DFT results

TiMg [Pm-3m, No. 221]; PBE; energy of formation: 0.3 eV per atom
GeBi4Te7 [P-3m1], -1% biaxial strain in the (0001) plane; rev-vdW-DF2; volume: 33 Å³ per atom
BiSc2InN4 [P4/mmm, No. 123]; PBEsol; elastic constant C33: 292.5 GPa; elastic constant C44: 84.15 GPa
GeBiSb3Te7 [P3m1, No. 156]; PET-OMAD-S (machine-learned potential) (remark: doubtful: it includes the strain energy of another functional's geometry); energy of formation: -0.1 eV per atom
PbSc2TiO6 [R32]; PBE; hole mass (harmonic mean over directions): 5.480 m_e
Zn2InAl3O8 [R-3m]; r2SCAN; hole mass (harmonic mean over directions): 1.765 m_e
ordered Zr0.5Ti0.5H2 [C2/m, No. 12]; PBEsol; volume: 8 Å³ per atom
KFe2BiAs [I4mm, No. 107]; MACE-MPA-0 (machine-learned potential); energy of formation: -0.1 eV per atom
zinc-blende indium monophosphide, ε_biax = +2% in the (001) plane; CHGNet 0.3.0 (machine-learned potential); volume: 27 Å³ per atom [measured: unstrained InP (F-43m): volume 25.41 Å³/atom (diffraction)]
Li2AgPb [F-43m, No. 216]; PBEsol+D3(BJ); energy of formation: -0.3 eV per atom
Sc3In2AlN6 [Cm]; SevenNet-l3i5+D3(BJ) (machine-learned potential); bulk modulus: 201 GPa
Pb2HfRuO6 [P4/mmm]; r2SCAN; density of states within about 0.2 eV of the Fermi level: 0.233 states/eV per atom; spin polarisation near the Fermi level: -87.61 %; largest spin moment on one atom: 1.210 μB